Within PBEsol, Y2PtGa3 [Cm] is found to have a computed bandgap of 0.00 eV. Pt5Al3 [Cmmm] was studied in HSE06, where its ΔHf equals -1.09 eV atom⁻¹. In experiments on Pt5Al3 (Pbam), the formation enthalpy is -704 kJ/mol (quoted from the de Boer and Pretorius compilations). H2P2ZrO6 [P-3m1] was studied in HSE06+D3, where its computed bandgap equals 6.17 eV. Within LDA, SnCl2 [C2/m] (biaxial ε∥ = +2.4%, (100) plane) (remark: without LO-TO splitting) is found to have a highest Γ-point phonon frequency of 237 cm^-1. Within r2SCAN, ZrSSe [Pnma] is found to have a unit-cell edge length a of 9.830 angstrom, a length of lattice vector b of 3.933 angstrom, a unit-cell edge length c of 6.798 angstrom, a ρ of 5.111 g/cm3 and a mean nearest-neighbour distance of 2.646 angstrom. La4Zn [I4/mmm] was studied in r2SCAN, where its unit-cell edge length a equals 3.791 angstrom, its unit-cell edge length c equals 22.93 angstrom, its ρ equals 6.260 g/cm3, its mean nearest-neighbour distance equals 3.408 angstrom and its mean interatomic distance between lanthanum and its 12 nearest neighbouring atoms equals 3.669 angstrom. Within PBEsol, Ba2RuInO6 [Fm-3m] (biaxial ε∥ = +1%, (111) plane) (remark: not the ground state) is found to have a cell volume per atom of 13.8 Å^3/atom. In experiments on unstrained Ba2RuInO6 (P-3m1), the volume is 14.34 Å³/atom (diffraction). Ba2Li3Ge [R-3m] was studied in PET-MAD-S 1.6 (machine-learned potential) (remark: doubtful: it relaxed to a cell whose proportions differ from the given one's by over 8%), where its ΔHf equals -0.19 eV atom⁻¹. Within PBEsol, AcLuO3 [Cm] (remark: doubtful: the cell's symmetry or starting geometry may have kept it from a lower structure) is found to have a largest normal-mode wavenumber at the simulation cell's Brillouin-zone center of 551.4 cm^-1 and an E_mix (ref. Ac2O3 and Lu2O3, both P-3m1) of 85.79 meV per atom. Within HSE06, CuMoO4-III (biaxial ε∥ = -1.5%, (010) plane) (remark: not the ground state) is found to have a magnetization M of 0.17 μB per atom. Sr2MgSe3 [Immm] was studied in revM06, where its strong-absorption edge at α = 10 × 10⁴ cm⁻¹ equals 5.314 eV, its reflectivity at 589 nm equals 13.42 %, its optical constant n at 589 nm equals 2.156, its extinction coefficient at 589 nm equals 0.000, its optical constant n at 193 nm equals 2.626 and its extinction coefficient at 193 nm equals 1.351. Within PBEsol, Cu2CdSiS2Te2 [C2] is found to have a bulk modulus K of 69 GPa. Within PBEsol, HfZrPd4 [F-43m] is found to have a mean density of states in a window of roughly ±0.2 eV centred on EF of 0.931 states/eV per atom. MgGa2GeN4 [Pm] was studied in r2SCAN, where its electron effective mass equals 0.20 m₀. GeSbSe3 [R-3] was studied in r2SCAN+rVV10, where its cell volume per atom equals 26.8 Å^3/atom. Within PBEsol, MnRh2Al3 [P4/mmm] (remark: without LO-TO splitting) is found to have a highest Γ-point phonon frequency of 408 cm^-1. Within HSE12, rhombohedral Sb [R-3m] (biaxial ε∥ = +0.5%, (11-20) plane) is found to have a cell volume per atom of 31.4 Å^3/atom. As measured, unstrained Sb (R-3m) has a volume of 30.20 Å³/atom (diffraction). Hf6PtAl2 [P-62m] (-2% biaxial strain in the (11-20) plane) was studied in SevenNet-0 (machine-learned potential), where its strain energy per atom equals 3.928 meV per atom and its mean in-plane stress (negative in compression) equals -1.649 GPa. ScSbF6 [C2/m] was studied in PBEsol (remark: doubtful), where its harmonic mean of the directional hole effective masses equals 0.813 m₀. MoMn2Al [Fm-3m] (biaxial ε∥ = -3%, (001) plane) was studied in rVV10, where its magnetization M equals 0.25 μB per atom. Within r2SCAN, MgHg2Zn3S6 [P3m1] (external pressure of 2 GPa) (remark: without LO-TO splitting) is found to have a highest Γ-point phonon frequency of 403 cm^-1. MoPt5 [P2/m] was studied in r2SCAN, where its unit-cell edge length a equals 3.912 angstrom, its length of lattice vector b equals 3.959 angstrom, its unit-cell edge length c equals 6.228 angstrom, its ρ equals 19.43 g/cm3, its mean nearest-neighbour distance equals 2.728 angstrom and its mean interatomic distance between molybdenum and its 12 nearest neighbouring atoms equals 2.754 angstrom. GeSi5C6 [P-4m2] was studied in TASK, where its computed bandgap equals 2.00 eV. Within PBEsol, CsErS2 [R-3m] is found to have a computed bandgap of 0.16 eV. LiAg3Ge2O6 [P2_1] was studied in r2SCAN, where its cell volume per atom equals 13.4 Å^3/atom. Ti3V3MoW2Co3 [Imm2] was studied in r2SCAN, where its mean interatomic distance between tungsten and its 8 nearest neighbouring atoms equals 2.606 angstrom. Within LDA, antiperovskite Mg3NBi is found to have a cell volume per atom of 16.7 Å^3/atom. Hf3Pt2 [P-3m1] was studied in PBEsol, where its bulk modulus K equals 144 GPa. Within r2SCAN+D3(BJ), MgZn2Al2O6 [R3m] is found to have an electron effective mass of 0.33 m₀. MgAgSb [F-43m] was studied in PBEsol (remark: doubtful: differences from other cells or methods may come from unequal k-meshes, smearings or other settings), where its direction-averaged CLTE at 300 K equals 16.16 ppm/K and its macroscopic Grüneisen parameter at 300 K equals 1.843. Measurements on MgAgSb (F-43m) find a linear thermal expansion coefficient of 21 10⁻⁶/K (300 to 693 K, high-temperature powder X-ray diffraction). Within HISS, Pd9Al2Cd [P-3m1] is found to have a mean density of states in a window of roughly ±0.4 eV centred on EF of 0.529 states/eV per atom. MgCdSi2P4 [I-4] (+2.4% biaxial strain in the (001) plane, other dimensions held) was studied in r2SCAN, where its lowest ω_opt(Γ) (< 0 if imaginary) equals 94.35 cm^-1.